LuAl2BO6 (R32) by HSE06@PBE → computed band gap 5.12 eV
Mg<sub>2</sub>WGeO<sub>6</sub> (R3, No. 146) by PBE → computed band gap 1.95 eV
Ba<sub>2</sub>ZrTiO<sub>6</sub> (P4/mmm, No. 123) by PW91 → computed band gap 2.26 eV [experimental value: Ba2ZrTiO6 (alloy, Pm-3m): band gap 3.3 eV (diffuse reflectance)]
rock-salt MgTe, (001) in-plane biaxial strain of +1.5% by HSE06@PBE → computed band gap 0.96 eV [experimental value: unstrained MgTe (phase not stated): band gap 3.5 eV (approximate)]
CuGaAsCl (I2<sub>1</sub>2<sub>1</sub>2<sub>1</sub>, No. 24) by PBE+D3(BJ) → computed band gap 0.22 eV
Pb<sub>3</sub>STe<sub>2</sub> (I4/mmm, No. 139), -1.2% [001] uniaxial strain by HSE06@PBE → computed band gap 0.45 eV
ferruccite (NaBF4) (Cmcm), +1% biaxial strain in the (001) plane by HSE06@PBE → computed band gap 10.05 eV
NaAgSc2Te2Se2 (P4/mmm), +5.4% shear strain between [110] and [001] by PBEsol → computed band gap 0.00 eV
In<sub>4</sub>SeS<sub>3</sub> (Pm, No. 6), +1.2% shear, axes [001] and [010] by HSE03 (remark: doubtful: the k-points may have missed a band edge, or a crossing of bands) → computed band gap 1.37 eV
SrSnF<sub>4</sub> (R-3m, No. 166) by PBEsol → computed band gap 3.40 eV
ZrTi<sub>3</sub>O<sub>8</sub> (Pm, No. 6), +2% [100] uniaxial strain by GW (G₀W₀@PBE) → computed band gap 4.87 eV
Pd<sub>2</sub>Ag<sub>3</sub> (P4/mmm, No. 123) by WC → computed band gap 0.00 eV
Zn<sub>4</sub>Se<sub>3</sub>Te (Cm, No. 8), +1% [010] uniaxial strain by HSE06@PBE → computed band gap 1.70 eV
BaTiO<sub>3</sub> (Pm-3m, No. 221), keeping the SrTiO<sub>3</sub> lattice by PBEsol → computed band gap 1.85 eV [experimental value: unstrained BaTiO3 (Pm-3m): band gap 3.41 eV (thermal gap from high-temperature equilibrium conductivity (above 600 C), conductivity minimum vs PO2)]
AlBN<sub>2</sub> (Cm, No. 8), (001) in-plane biaxial strain of +1% by r²SCAN+rVV10 → computed band gap 2.81 eV
InGaSe<sub>2</sub>, two-dimensional structure by HSEsol → computed band gap 2.12 eV
β-Ge<sub>3</sub>N<sub>4</sub> (P6<sub>3</sub>/m, No. 176), +0.8% [0001] uniaxial strain by PBE → computed band gap 1.80 eV
CdZnAs<sub>4</sub> (F222, No. 22) by PBE → computed band gap 0.18 eV
A15 V<sub>3</sub>Ga (Pm-3n, No. 223), +1.12% shear, axes [110] and [001] by LDA → computed band gap 0.00 eV [experimental value: unstrained V3Ga (β, Cr3Si type, Pm-3n): band gap 0 eV (a metal, no gap)]
NbReS<sub>3</sub>Se (P3m1, No. 156) by r²SCAN → computed band gap 0.00 eV
La<sub>3</sub>NbO<sub>7</sub> (Cmcm, No. 63), (001) in-plane biaxial strain of +1% by HSE06 → computed band gap 4.27 eV [experimental value: unstrained La3NbO7 (phase not stated): band gap 3.9 eV (powder)]
Tl<sub>3</sub>AsSe<sub>2</sub>S (Cm, No. 8), -0.8% [001] uniaxial strain by PBE0@PBE → computed band gap 2.11 eV
K<sub>2</sub>SeBr<sub>6</sub> (Fm-3m, No. 225), P = 1 GPa by PBE+D3 → computed band gap 1.46 eV
In<sub>2</sub>GaP<sub>3</sub> (I-4m2, No. 119), (001) in-plane biaxial strain of -3% by r²SCAN → computed band gap 1.31 eV
Ca2BiTaO6 (I4/m) by PBEsol → computed band gap 2.41 eV
BaSrTi<sub>2</sub>O<sub>6</sub> (Amm2, No. 38) by HSE06 → computed band gap 3.24 eV [experimental value: Ba0.5Sr0.5TiO3 (alloy, Pm-3m): optical gap 3.96 eV (film)]
InAlN<sub>2</sub> (Cm, No. 8), +1.5% [100] uniaxial strain by HSE06+D3(BJ) → computed band gap 2.55 eV [experimental value: Al0.5In0.5N (alloy, wurtzite, P63mc): optical gap 2.56 eV (film, sputtered on sapphire, degenerate n-type 10^20-10^21 cm-3, Burstein-Moss shifted)]
Al<sub>2</sub>O<sub>3</sub> (R-3, No. 148), under biaxial strain of -4.5% in the (0001) plane, other dimensions fixed by GW (G₀W₀@PBE) → computed band gap 9.53 eV [experimental value: unstrained Al2O3 (α, R-3c): band gap 8.7 eV (single crystal)]
Li<sub>2</sub>HfO<sub>3</sub> (C2/m, No. 12) by GW (G₀W₀@PBEsol) → computed band gap 6.23 eV
SnSi3 (P-3m1), -1% biaxial strain in the (10-10) plane by PBEsol → computed band gap 0.00 eV
W2Te3S, sheet, +1.5% biaxial strain in its plane by LDA → computed band gap 1.10 eV
LiAgCl<sub>2</sub> (R-3m, No. 166) by HSE06+D4 → computed band gap 4.08 eV